DFT results

orthorhombic F5 K1 Mn1 Pt1 (Imma) by PBE+U -> largest on-site spin moment 4.660 Bohr magnetons
kagome LuMn6Sn6 (P6/mmm) by r²SCAN (remark: doubtful: it includes the strain energy of another functional's geometry) -> E_form -0.12 eV/atom
rhombohedral Cl1 Cu3 S3 Te1 (R3m), biaxial ε_∥ = +3%, (0001) plane by PBEsol -> computed smallest direct gap 0.812 eV
tetragonal C2 Co6 Ge1 Sn1 (P4/mmm) by PET-OMat-S (machine-learned potential) -> compression modulus 208 GPa
tetragonal Cd1 Se2 Zn1 (P-4m2) by PBEsol -> lowest zone-center optical phonon frequency (negative if imaginary) 51.76 cm^-1
hexagonal CsMgCl3 (P63/mmc), -4.5% biaxial strain in the (0001) plane, other dimensions held by PET-OMAD-S (machine-learned potential) -> lowest zone-center optical phonon frequency (negative if imaginary) 37.45 cm^-1
RhNi (R-3m) by PBE -> magnetic moment 0.51 μB per atom
rhombohedral C2 Ge2 Pb1 Si3 (R3m) by PBEsol -> E_form 0.20 eV/atom
SiC (R-3m) by SevenNet-l3i5 (machine-learned potential) -> lowest zone-center optical phonon frequency (negative if imaginary) 231.0 cm^-1
tetragonal Cu1 H3 K1 (I4/mcm) by PBE+D3(BJ) (remark: doubtful: the cell's symmetry or starting geometry may have kept it from a lower structure) -> lowest zone-center optical phonon frequency (negative if imaginary) 99.31 cm^-1
zinc monoxide (ZnO), freestanding sheet, under an in-plane biaxial strain of +3% by PBEsol -> electron affinity (EA) 3.94 eV
rhombohedral lutetium orthoaluminate (LuAlO3) (R-3c) by r²SCAN (remark: without LO-TO splitting) -> top zone-centre optical mode 781 cm^-1
monoclinic S1 Se3 Sn4 (Pm) by GLLB-SC -> computed smallest direct gap 1.440 eV; vs experiment: S1 Se3 Sn4 (alloy, Pnma): band gap = 0.94 eV (300 K)
orthorhombic Ag3Sn, (010) plane strained biaxially by +2.4%, remaining dimensions unchanged by PBEsol -> DOS within ~0.2 eV of E_F 0.290 states/eV per atom
tetragonal Co1 Fe3 Mn1 Ni1 (P4mm), [001], [110] shear strain component = +1.2% by LDA -> mean NN distance 2.387 Å, shortest center-to-vertex distance in the Ni coordination polyhedron 2.398 Å, first-shell Ni bond distance (max.) 2.467 Å
Sb2 Sn1 Te4, freestanding sheet, under an in-plane biaxial strain of +0.75% by PBE -> hole effective mass (harmonic mean over directions) 0.419 m0
In4Ga3As7 (R3m), R3m order with 29% unlike pairs by PET-OMAD-S+D3(BJ) (machine-learned potential) -> Hill-averaged shear modulus G_H 28.32 GPa, isotropic Young's modulus in the Voigt–Reuss–Hill (VRH) scheme 73.72 GPa, elastic stiffness coefficient c11 104.4 GPa, elastic stiffness coefficient c12 41.32 GPa, elastic stiffness coefficient c13 36.40 GPa, elastic stiffness coefficient c33 120.2 GPa
Rb3Sb2Cl9 (P321) by PET-OMAD-S (machine-learned potential) (remark: without LO-TO splitting) -> top zone-centre optical mode 294 cm^-1
triclinic Ge1 N4 Si2 (P1) by HSE06@PBE -> computed smallest direct gap 5.316 eV
rhombohedral As4 Cd1 In4 Te1 (R3m) by MACE-MPA-0 (machine-learned potential) -> E_form -0.27 eV/atom
rhombohedral Fe11 Ge5 Mn2 V2 (R-3m) by PBE -> largest on-site spin moment 2.730 Bohr magnetons
monoclinic Ge3 Pt8 Si5 (Pm), [010], [100] shear strain component = +4.5% by PET-MAD-S 1.6 (machine-learned potential) -> E(ε) − E(0) 3.134 meV/atom, shear stress 1.723 GPa
hexagonal S2 Sc1 Tl1 (P63/mmc), biaxial ε_∥ = +2%, (10-10) plane by PBEsol (remark: without LO-TO splitting) -> top zone-centre optical mode 357 cm^-1
rhombohedral zinc silicon nitride (ZnSiN2) (R3m) by PBE -> a 3.086 Å, lattice constant c 15.69 Å, D_calc 4.678 g cm⁻³, mean NN distance 1.790 Å, shortest center-to-vertex distance in the Zn coordination polyhedron 1.952 Å, first-shell Zn bond distance (max.) 2.133 Å
monoclinic Ta1 W6 (C2/m) by r²SCAN -> V/N 16.2 Å³/atom
CoPdGeSi (P4mm) by LAK -> DOS within ~0.2 eV of E_F 0.530 states/eV per atom, average v_F 3.554 10⁵ m/s
hexagonal Co6 Nb1 Ta1 (P-6m2), under uniaxial strain of +3.6% in the [1-100] direction by SevenNet-0 (machine-learned potential) -> E(ε) − E(0) 5.806 meV/atom, uniaxial stress (tension positive) 4.276 GPa
In1 S1 Sb1 Te2, freestanding sheet by PBE (remark: doubtful) -> electron affinity (EA) 5.27 eV
RuZrMo4N6 (P3m1), +2% uniaxial strain along [1-100], other dimensions held by SevenNet-0 (machine-learned potential) -> E(ε) − E(0) 1.435 meV/atom, uniaxial stress (tension positive) 5.611 GPa
defect chalcopyrite mercury gallium sulfide, under uniaxial strain of -1% in the [001] direction by PBE+D3(BJ) -> effective mass of electrons 0.20 m0
cubic Al2 Mg1 (Fd-3m), biaxial ε_∥ = -0.75%, (001) plane by PBEsol -> DOS within ~0.2 eV of E_F 0.346 states/eV per atom, E(ε) − E(0) 0.422 meV/atom, average in-plane stress (tensile positive) -0.671 GPa
orthorhombic Bi1 I2 S2 Sb1 (Pmn21), under uniaxial strain of +0.5% in the [100] direction by PBE+D3(BJ) -> V/N 29.4 Å³/atom